{"compound": "Pb3SnO4", "space_group": "Pm", "system": "-2% biaxial strain in the (001) plane", "method": "rev-vdW-DF2", "theoretical lowest direct band-gap energy E_dir [eV]": 1.698}
{"compound": "Mg3Zn5S8", "space_group": "Pm", "system": "-1% biaxial strain in the (100) plane", "method": "HSE06@PBE", "theoretical lowest direct band-gap energy E_dir [eV]": 3.556}
{"compound": "monoclinic ordered Mg0.5Zn0.5WO4", "space_group": "P2, #3", "method": "mBJ", "theoretical lowest direct band-gap energy E_dir [eV]": 4.216}
{"compound": "ZrSSe", "system": "2D slab", "method": "PBEsol", "theoretical lowest direct band-gap energy E_dir [eV]": 1.186}
{"compound": "WMo3S4Se4", "space_group": "P3m1", "system": "+1.5% uniaxial strain along [11-20]", "method": "GFN1-xTB (tight binding)", "remark": "doubtful: it relaxed to a cell whose proportions differ from the given one's by over 8%", "theoretical lowest direct band-gap energy E_dir [eV]": 0.554}
{"compound": "open-framework Si (Si24)", "space_group": "Cmcm", "method": "HSE03", "theoretical lowest direct band-gap energy E_dir [eV]": 0.997, "observed": "smallest direct gap 1.39 eV (powder, optical absorption edge)"}
{"compound": "cubic Sn2LaKO6", "space_group": "Fm-3m, #225", "method": "PBE0@PBE", "theoretical lowest direct band-gap energy E_dir [eV]": 4.023}
{"compound": "monoclinic ordered CdS0.5Te0.5", "space_group": "Cm, #8", "system": "biaxial ε_∥ = +1%, (010) plane", "method": "r2SCAN", "theoretical lowest direct band-gap energy E_dir [eV]": 0.477}
{"compound": "Sn2SeTe", "system": "sheet, +1% biaxial strain in its plane", "method": "PBE", "remark": "doubtful: the k-points may have missed a band edge, or a crossing of bands", "theoretical lowest direct band-gap energy E_dir [eV]": 0.873}
{"compound": "monoclinic AlGaS3", "space_group": "Cc, #9", "system": "+1.5% equibiaxial strain in (001), other strain components zero", "method": "PBEsol", "theoretical lowest direct band-gap energy E_dir [eV]": 2.173}
{"compound": "rhombohedral ordered Sc0.5Al0.5N", "space_group": "R-3m, #166", "system": "biaxial ε_∥ = +1%, (10-10) plane", "method": "PBE", "theoretical lowest direct band-gap energy E_dir [eV]": 2.570}
{"compound": "orthorhombic ordered W0.75Mo0.25Se1.5Te0.5", "space_group": "Pmm2, #25", "method": "PBEsol", "theoretical lowest direct band-gap energy E_dir [eV]": 0.812}
{"compound": "Sc2GaAlO6", "space_group": "P-6m2", "method": "GW (G0W0@PBEsol)", "theoretical lowest direct band-gap energy E_dir [eV]": 5.330}
{"compound": "monoclinic AlScYN3", "space_group": "P2/c, #13", "system": "5 GPa", "method": "PBEsol", "theoretical lowest direct band-gap energy E_dir [eV]": 0.220}
{"compound": "orthorhombic ordered SrZr0.5Ti0.5O3", "space_group": "Pmm2, #25", "method": "PBE", "theoretical lowest direct band-gap energy E_dir [eV]": 2.865}
{"compound": "wurtzite cuprous hydride", "system": "biaxial ε_∥ = +2%, (10-10) plane", "method": "GW (G0W0@PBEsol)", "theoretical lowest direct band-gap energy E_dir [eV]": 1.745}